DFT results

formula  space group  case  lab value  theory  remark  result
Ir₄Ni  R-3m  -  -  HISS  -  D(E) averaged from about 0.4 eV below to about 0.4 eV above EF 0.638 states/eV per atom
CaY2ZrO6  R3  La substituting for Y (site 2 of 2), 1 in 8  -  GGA-PBEsol  -  calculated widest gap in the density of states around EF 4.500 eV; calculated HOMO-LUMO gap 4.500 eV
NbNiB  P-62m  hafnium at the niobium position, 1 in 9  -  HSE06  doubtful: it includes the strain energy of another functional's geometry  substitution energy -0.05 eV
FeB (iron monoboride)  Cmcm  -  FeB (Pnma): ordered moment = 1.1 μB (for Fe, 4 K, magnetisation)  GGA-PBEsol  -  D(E) averaged from about 0.4 eV below to about 0.4 eV above EF 0.784 states/eV per atom; spin polarization near the Fermi level -51.65 %; largest local spin magnetic moment μ_spin 1.175 μ_B
Sr₂FeAlO₆  P4/mmm  germanium at the aluminum position, 1 in 4  -  MS0  doubtful: it includes the strain energy of another functional's geometry  substitution energy 2.27 eV
Zr₆CuSb₂  P-62m  indium at the antimony position, 16.7% In  -  r²SCAN  -  D(E) averaged from about 0.4 eV below to about 0.4 eV above EF 0.848 states/eV per atom
Ta3Nb3AsP5  Cm  neutral Ta vacancy (site 1 of 3), 36-atom cell, from the pure elements  -  MS-B86bl  doubtful: it includes the strain energy of another functional's geometry  formation energy E_f 4.00 eV
SbTeCl  -  neutral tellurium antisite on the chlorine site in a sheet, 36-atom cell  -  GGA-PBEsol  doubtful  vacuum work function 5.15 eV
MnFePtNi₃  P4mm  (1 1 0)-oriented surface, 5.6 Å film  -  GGA-PBEsol  -  average nearest-neighbor distance ⟨dNN⟩ 2.430 Å; film thickness (nucleus to nucleus) 4.082 Å; closest atom–atom distance 2.378 Å
ordered Cs₀.₅K₀.₅C  Pnma  (0 1 0)-oriented surface, 11.7 Å film  -  HSE06  -  average nearest-neighbor distance ⟨dNN⟩ 2.143 Å; film thickness (nucleus to nucleus) 8.979 Å; closest atom–atom distance 1.256 Å
Rb₂MoCl₄Br₂  I4/mmm  -  -  PET-OMat-S (machine-learned potential)  -  elastic Debye temperature θD 120.6 K
Ba₃SrNb₂O₉  P-3m1  arsenic at the niobium position, 1 in 4  -  vdW-DF2  -  calculated widest gap in the density of states around EF 2.903 eV; calculated HOMO-LUMO gap 2.903 eV
FeCoSi  P-62m  (10-10)-oriented surface, 10.1 Å film  -  HISS  doubtful: it includes the strain energy of another functional's geometry  surface energy 2.07 J m-2
Cd₄HgS₄Te  Cm  (0 1 0)-oriented surface, 4.2 Å film  -  HISS  -  electron affinity 3.41 eV
Ba₃Ga₂Si₄  C2/m  copper at the gallium position, 1 in 6  -  r²SCAN  -  D(E) averaged from about 0.4 eV below to about 0.4 eV above EF 0.388 states/eV per atom
bunsenite (nickel monoxide)  -  -  -  vdW-DF2  not the ground state; doubtful  spin polarization near the Fermi level -1.58 %
Hf4S2Se5Te  Pm  Sb substituting for Se (site 4 of 5), 1 in 20  -  SevenNet-0+D3(BJ) (machine-learned potential)  -  substitution energy 2.01 eV
Hf₄CuZn  P4/mmm  (1 1 0)-oriented surface, 8.9 Å film  -  GGA-PBEsol  -  vacuum work function 4.16 eV
CrSi (chromium monosilicide)  P4/nmm  (1 0 0)-oriented surface, 10.5 Å film  -  r²SCAN+SOC  doubtful  magnetization M 0.36 μ_B/atom
CdGePAs  Cc  -  -  HSEsol  -  calculated energy band gap 0.94 eV
CdHg₅Te₆  P31m  -  -  PET-OMAD-S (machine-learned potential)  -  transverse elastic wave velocity in the polycrystal 1.188 km s⁻¹; elastic Debye temperature θD 122.5 K
HfZr₃Sn₂N₂  P3m1  neutral nitrogen vacancy (next to 3 Hf and 3 Zr), 32-atom cell, from the pure elements  -  HSE06  doubtful: it includes the strain energy of another functional's geometry  formation energy E_f 3.36 eV
KNaPdSe₂  Cmc2₁  (1 1 0)-oriented surface, 14.3 Å film  -  HISS  -  calculated energy band gap 0.19 eV
Ca₂Pd₆Sn  P-3m1  (0001)-oriented surface, 17.9 Å film  -  r²SCAN+D3(BJ)+SOC  -  vacuum work function 4.51 eV